Simulation summary

Experimentally, TaB2 (P6/mmm) at ambient pressure has a volume of 8.93 Å³/atom (diffraction). PBE gives AlB2-type tantalum diboride (at 8 GPa) a mean atomic volume of 9.0 Å³ per atom.

Experimentally, LiI (Fm-3m) has a highest zone-centre phonon of 144 cm⁻¹ (film, far-infrared transmission). PBEsol gives LiI (Fm-3m) (remark: without LO-TO splitting) a highest Γ-point phonon frequency of 159 cm⁻¹.

PBEsol+D3 predicts that ordered Ga0.5Al0.5N (#156) (+2% biaxial strain in the (11-20) plane) has an electron effective mass of 0.22 mₑ.

In the lab, Ga2AlN3 (alloy, P63mc) shows a band gap of 4.09 eV (film, photoluminescence peak). PBEsol gives Ga2AlN3 (#156) (+3% biaxial strain in the (0001) plane, other dimensions held) a calculated E_g^dir of 1.855 eV.

When AlSb (F-43m) is measured, the electron mass is 0.3 m_e (optical). PBE gives wurtzite aluminum antimonide an electron effective mass of 0.15 mₑ.

PBEsol predicts that SrCaZnN2 (#63) has a transverse sound velocity v_t of the polycrystalline aggregate of 3.085 km/s and a Debye temperature derived from elastic moduli of 396.1 K.

Measurements on MgO (Fm-3m) find an electron mobility of 10 cm²/(V s). PBEsol on HSE06 bands + SOC gives periclase (magnesium oxide) a direction-averaged μ_e at room temperature of 293.6 cm2/V·s.

PBE gives ordered Hf0.5Zr0.5N (#187) a mean atomic volume of 11.9 Å³ per atom.